Simulation summary

PET-OMAD-S (machine-learned potential) predicts that CuInCl4 (I-4) has a G_VRH of 4.81 GPa, a modulus of elasticity (Hill average) of 10.88 GPa, an elastic modulus C11 of 8.55 GPa, an elastic modulus C12 of -0.24 GPa, an elastic modulus C13 of 5.22 GPa and an elastic modulus C33 of 14.93 GPa.

optB88-vdW predicts that rutile GeO2 (P42/mnm) (-1.5% biaxial strain in the (110) plane) has a volume of 9.7 Å3/atom. In experiments on unstrained GeO2 (P42/mnm), the volume is 9.21 Å³/atom (diffraction).

DFT-PBEsol predicts that CsAgF2 (R-3m) has a formation energy of -1.75 eV per atom.

hybrid DFT (HSE06) predicts that CaFeRuGe2 (I-4m2) has a polycrystalline shear wave velocity of 3.087 km s⁻¹ and a θD from elastic constants of 393.3 K.

r²SCAN+SOC gives SrMgRh2Ge2 (P-3m1) (lattice parameters set to CaMgRh2Ge2 values) a DOS near EF (about ±0.2 eV) of 0.510 states/eV per atom.

DFT (r2SCAN) predicts that BaCu2O2 (I41/amd) has a calculated E_gap of 1.58 eV.

DFT-PBEsol gives ScIn2 (P6/mmm) a phonon-induced electrical resistivity parallel to the basal plane at 300 K of 40.39 μΩ cm, a phonon-limited resistivity along the c axis at 300 K of 22.26 μΩ cm, an electron-phonon coupling constant λ of 0.458 and a mean free path of electrons at 300 K of 5.944 nm.

RS-DDH predicts that CaIrO3-type magnesium metasilicate has a calculated minimum direct energy gap of 8.306 eV. As measured, MgSiO3 (enstatite, Pbca) has a band gap of 8.8 eV (300 K, normal-incidence specular reflectance).

MACE-MPA-0 (machine-learned potential) predicts that Fe6SnGe (P4/mmm) (lattice parameters set to Fe6GaGe values) (remark: without LO-TO splitting) has a top zone-centre optical mode of 276 cm^-1.

SevenNet-0 (machine-learned potential) gives Mn3Pb (Pm-3m) (remark: not the ground state) a volume of 16.7 Å3/atom.

r²SCAN+D3(BJ) predicts that β-indium monoselenide ([11-20] axis strained uniaxially by -0.5%) (remark: without LO-TO splitting) has a top zone-centre optical mode of 229 cm^-1. Experiment gives unstrained InSe (P63/mmc) a highest zone-centre phonon of 227 cm⁻¹ (micro-Raman at room temperature).

MACE-MPA-0 (machine-learned potential) predicts that TaNiSi (F-43m) (+2% (001) biaxial strain) has an elastic strain energy of 11.86 meV/atom and a half-trace of the in-plane stress tensor (compression negative) of 6.156 GPa.

DFT (LDA) gives Cd2HgSTe2 (Imm2) a G_VRH of 14.85 GPa, a modulus of elasticity (Hill average) of 40.57 GPa, a VRH Poisson's ratio of 0.366, a polycrystalline longitudinal sound velocity of 3.293 km s⁻¹, a polycrystalline shear wave velocity of 1.512 km s⁻¹ and a θD from elastic constants of 162.6 K.

r²SCAN+rVV10 predicts that ZrHf2SSe5 (P3m1) has a lowest optical-branch frequency at the BZ center (negative for an imaginary mode) of 18.03 cm^-1.

LC-ωPBE predicts that InAlWO6 (P-31c) (remark: doubtful: the run may have ended in a false, metastable or unconverged electronic or spin state) has a calculated E_gap of 9.73 eV.

HSE03+SOC gives BaLa (P-3m1) a compression modulus of 15 GPa.

DFT-PBEsol predicts that B5PAsSb3 (R3m) (-1.5% biaxial strain in the (10-10) plane) has an elastic strain energy of 6.698 meV/atom and a half-trace of the in-plane stress tensor (compression negative) of -4.672 GPa.

DFT (r2SCAN) predicts that CZTS (I-4) has a volume of 19.8 Å3/atom. As measured, it has a volume of 20.02 Å³/atom (293 K, diffraction).

hybrid DFT (HSE06) gives LaGeN2F (Cmcm) (-1.6% uniaxial strain along [100]) a lowest optical-branch frequency at the BZ center (negative for an imaginary mode) of 57.01 cm^-1.

r²SCAN+D4 predicts that Cs2LiTlCl6 (Fm-3m) has a volume of 28.0 Å3/atom.

DFT-PBEsol gives HfPdAgIn (F-43m) a resistivity ρ at 300 K of 29.7 μΩ cm.

DFT (r2SCAN) gives TlPbGaF6 (P3) a volume of 15.7 Å3/atom.

hybrid DFT (HSE06) predicts that Sc2FeCuCo4C2 (I4/mmm) (under 8 GPa pressure) (remark: without LO-TO splitting) has a top zone-centre optical mode of 774 cm^-1.

DFT-PBEsol gives Nb4ZnSiC2 (P-6m2) (lattice parameters set to Nb4ZnAlC2 values) a mean NN distance of 2.335 angstrom and an avg. NN distance at the Si site (12 neighbors) of 2.923 angstrom.